vdW-DF-cx gives the (11-20) surface of Al4P2S3 in P-6m2 (15.1 Å film) a workfunction of 4.80 eV.

PBEsol gives orthorhombic CdAl2(100) surface in Immm, No. 71 (film 13.0 angstroms in thickness) a workfunction of 4.05 eV.

PBEsol gives orthorhombic ordered RuP0.5As0.5(100) surface in Pmn21, No. 31 (film 6.4 angstroms in thickness) a workfunction of 4.87 eV.

rSCAN predicts that a sheet of WMoTe3S (remark: doubtful) has a workfunction of 5.20 eV.

Measurements on VSe2 (P-3m1) find a work function of 5 eV (film, 1 layer, 300 K, synchrotron photoemission). LDA predicts that a two-dimensional crystal of trigonal vanadium diselenide in P-3m1, No. 164 (2-layer) (remark: not the ground state; doubtful) has a workfunction of 5.31 eV.

PBE predicts that tetragonal ordered Hf0.5Ti0.5N(110) surface in P4/mmm, No. 123 (film 8.8 angstroms in thickness) has a workfunction of 2.24 eV.

As measured, Mo2N (phase not stated) has a work function of 5.33 eV. PBEsol gives rhombohedral dimolybdenum nitride(11-20) surface in R-3m, No. 166 (film 5.8 angstroms in thickness) a workfunction of 4.13 eV.

LDA predicts that orthorhombic Ir2NiSi6(100) surface in Immm, No. 71 (film 3.9 angstroms in thickness) has a workfunction of 5.02 eV.

In the lab, Pb (Fm-3m) shows a work function of 4.14 eV (photoelectric). PBEsol gives hcp lead(0001) surface in P63/mmc, No. 194 (film 8.8 angstroms in thickness) a workfunction of 4.17 eV.

LDA predicts that L21 NbNi2Al(110) surface (film 8.4 angstroms in thickness) has a workfunction of 4.20 eV.

PBEsol predicts that trigonal NbWC(11-20) surface in P3m1, No. 156 (film 4.6 angstroms in thickness) has a workfunction of 3.76 eV.

r2SCAN+rVV10 predicts that tetragonal Zr2N(001) surface in P42/mnm, No. 136 (film 4.9 angstroms in thickness) has a workfunction of 3.45 eV.

PBE predicts that orthorhombic Nb2CN(001) surface in Pmmn, No. 59 (film 12.5 angstroms in thickness) has a workfunction of 3.17 eV.

LDA gives orthorhombic W2MoSi6(001) surface in C222, No. 21 (film 6.6 angstroms in thickness) a workfunction of 4.51 eV.

r2SCAN predicts that rhombohedral Cd3In(10-10) surface in R-3m, No. 166 (film 3.9 angstroms in thickness) has a workfunction of 3.91 eV.

r2SCAN gives rhombohedral Li2RhPtGa4(10-10) surface in R-3m, No. 166 (film 5.0 angstroms in thickness) a workfunction of 3.82 eV.

r2SCAN gives monoclinic Ag2CuSn(010) surface in P21/m, No. 11 (film 6.8 angstroms in thickness) a workfunction of 4.44 eV.

LDA gives a sheet of CdNiTiTe4 in R3m (2 layers) (remark: doubtful) a workfunction of 4.79 eV.

r2SCAN predicts that a slab cut parallel to the (111) plane of copper (~10 Å thick, outermost Cu replaced by Ni) (remark: doubtful) has a workfunction of 4.90 eV.

When TaS2 (P63/mmc) is measured, the work function is 5.6 eV. PBE+D3(BJ) predicts that a two-dimensional crystal of 2H-tantalum disulfide (2-layer) has a workfunction of 5.94 eV.

PBEsol predicts that hexagonal AgIn(11-20) surface in P-6m2, No. 187 (film 9.5 angstroms in thickness) has a workfunction of 4.08 eV.

PBEsol+D3(BJ) predicts that a two-dimensional crystal of rhombohedral indium(III) telluride in R-3m, No. 166 (1 monolayer) has a workfunction of 5.32 eV.

LDA predicts that a two-dimensional crystal of trigonal titanium disulfide in P-3m1, No. 164 (4-layer) has a workfunction of 6.08 eV.

PBEsol gives tetragonal TaRuNiAl(110) surface in P4mm, No. 99 (film 10.7 angstroms in thickness) a workfunction of 4.55 eV.